Simulation summary

Q: What does r2SCAN give for Na1 Nd1 O8 Se2 (space group P-1, triclinic)?
A: The shear modulus is 26 GPa and the Young's modulus of elasticity is 67 GPa.

Q: What does r2SCAN give for the (10-14) surface of Sc17B36Te (space group R-3m)?
A: The surface energy is 2.62 J m⁻².

Task: estimate the r²SCAN, with a whole hole result for β-aluminum titanate (element: O, hole: whole).
Answer: first inflection point of the O K-edge with a full core hole 530.9 eV, O K-edge first-peak energy with a full core hole 531.4 eV, X-ray absorption cross section at the first maximum of the oxygen K edge in the full-core-hole approximation 0.326 Mb and position of the most intense feature in the oxygen K-edge spectrum calculated with a full 1s hole 538.6 eV

Q: What does r²SCAN, against HSE06's band edges give for Sn-site In in barium hexafluorostannate (space group R-3, rhombohedral)?
A: The acceptor charge transition level referenced to the VBM is 2.97 eV and the trap depth of the deepest defect level, relative to the nearest band edge is 2.97 eV.

Task: estimate the r2SCAN result for molybdenum digermanide(11-20) (space group P6222, hexagonal).
Answer: work function φ 4.36 eV

Task: estimate the r²SCAN+rVV10 result for Tl5Al3Se8 (space group P-42m).
Answer: volumetric mass density 6.78 g/cc, energy above the lowest-energy combination of other phases 12 meV/atom and cohesion energy 3.53 eV atom⁻¹

Q: What does r2SCAN give for spinel Tm2MgS4?
A: The volumetric mass density is 4.90 g/cc and the energy above the lowest-energy combination of other phases is -9 meV/atom.

Q: What does r2SCAN give for N6 Sc8 Zr1 (space group C2/m, monoclinic)?
A: The net magnetization is 0.00 Bohr magnetons per atom.

Task: estimate the HSE06 result for Bi1 Rb1 Te3 Zn1 (space group Cmcm, orthorhombic).
Answer: theoretical smallest direct gap 1.17 eV and theoretical band-gap energy (incl. SOC) 0.47 eV

Task: estimate the r²SCAN+rVV10 result for Al2 Ga1 N3(010) (space group Cm, monoclinic).
Answer: surface energy 2.52 J m⁻²

Q: What does r2SCAN give for Ca5V3O13 (space group P63/m)?
A: The formation energy per atom is -3.02 eV atom⁻¹.

Task: estimate the HSE06 with spin-orbit coupling where it matters, at 300 K result for Cd2ZnSe3 (space group Imm2).
Answer: HSE06 hole DOS mass 0.66 m_0

Q: What does r2SCAN give for Ni2 Ti5 Zn4 (space group Pbam, orthorhombic)?
A: The formation energy per atom is -0.33 eV atom⁻¹.

Q: What does r²SCAN+U with independent particles and r²SCAN+U's gap, at long wavelengths give for Bi1 Fe1 O24 P6 Ti2 Zn2 (space group R3, rhombohedral) (gap: own, wavelength: 589, thickness: 500)?
A: The static refractive index in the independent-particle approximation is 1.94 and the independent-particle birefringence Δn in the long-wavelength limit is 0.007.

Task: estimate the r²SCAN+rVV10 result for (H3O)4HfIrF12 (space group P-1) (remark: the magnetic order is undecided).
Answer: net magnetization 0.03 Bohr magnetons per atom

Q: What does r2SCAN give for Dy1 Hf4 N6 (space group C2/m, monoclinic)?
A: The volumetric mass density is 11.18 g/cc, the energy above the lowest-energy combination of other phases is 129 meV/atom and the density of states at the Fermi level is 0.16 per eV per atom.

Q: What does the study of a defect (r²SCAN, against HSE06's band edges, with one trapped carrier's self-interaction removed) give for Ti-site Al in O8 Ti3 Zn2 (space group P4332, cubic)?
A: The defect formation energy (DFE) with EF at the center of the band gap, under defect-favoring growth conditions is 0.81 eV.

Task: estimate the PBEsol result for interstitial F in Al5Ge (space group Cmmm).
Answer: effective volume of one added fluorine atom 14.7 Å³ and M_tot(host cell + one F atom) − M_tot(host cell) 0.00 μB

Task: estimate the r²SCAN+rVV10, with faces that a learned potential relaxed and DFT didn't result for Ba3Bi2O (space group Cmcm).
Answer: 5 nm particle formation energy from slabs optimized with a machine learning potential rather than DFT -1.516 eV atom⁻¹

Q: What does r²SCANh give for Ba8 Hf1 O48 Sr8 Ti15 (space group I4mm, tetragonal)?
A: The formation energy per atom is -3.46 eV atom⁻¹.

Experiment gives Pt1 Te1 (R-3m) a volume of 22.65 Å³/atom (diffraction).
Task: estimate the r²SCAN+rVV10 result for Pt1 Te1 (space group R-3m, rhombohedral).
Answer: cell volume per atom 22.9 Å³ per atom

Task: estimate the r²SCAN+rVV10 result for Ni2CrTe3 (space group P21/m).
Answer: net magnetization 0.00 Bohr magnetons per atom

Task: estimate the r2SCAN result for C5 Ni2 Yb4 (space group Pmm2, orthorhombic) (remark: the magnetic order is undecided).
Answer: net magnetization 0.11 Bohr magnetons per atom

Q: What does HSE06 give for Ba6 Ga4 O15 Y2 (space group P2/c, monoclinic)?
A: The theoretical smallest direct gap is 5.38 eV, the theoretical band-gap energy (incl. SOC) is 5.36 eV, the volumetric mass density is 5.76 g/cc and the energy above the lowest-energy combination of other phases is -8 meV/atom.

Q: What does the study of adsorption in HSE06 (starting from r²SCAN's structures) give for Cr1 O6 Sb1 Sn1(110) (space group P42nm, tetragonal)?
A: The CO adsorption energy (HSE06) is -0.62 eV.

Q: What does the study of a defect (r²SCAN+rVV10, against HSE06's band edges) give for I-site Se in I1 S1 Sr1 (space group C2/m, monoclinic)?
A: The defect formation energy (DFE) with EF at the center of the band gap, under defect-favoring growth conditions is 0.64 eV.

Task: estimate the r²SCAN+rVV10 result for Mg3Ag2Hg (space group P-3m1).
Answer: bulk modulus 69 GPa

Q: What does r2SCAN give for a neutral O monovacancy in O6 Sc1 Y3 (space group R-3, rhombohedral)?
A: The M_tot(with vacancy) − M_tot(pristine) is 0.00 μB.

Task: estimate the r²SCAN+rVV10 result for Cu1 Hg1 Te2 (space group I-42d, tetragonal).
Answer: shear modulus 10 GPa and Young's modulus of elasticity 28 GPa

Task: estimate the r2SCAN result for Co1 Pd2 (space group Immm, orthorhombic).
Answer: maximum local magnetic moment 2.28 μB, net magnetization 0.77 T, unsigned degree of spin polarisation at EF 59 % and E(lowest non-FM order) − E(FM) 70 meV per magnetic atom

Task: estimate the r2SCAN result for Nb5 Ta4 Ti2 (space group P-1, triclinic).
Answer: net magnetization 0.00 Bohr magnetons per atom

Q: What does DD-RSH-CAM with spin-orbit coupling give for Cd1 S1 Se4 Zn4 (space group Imm2, orthorhombic)?
A: The theoretical DD-RSH-CAM direct–fundamental gap difference Eg,dir − Eg is 0.00 eV.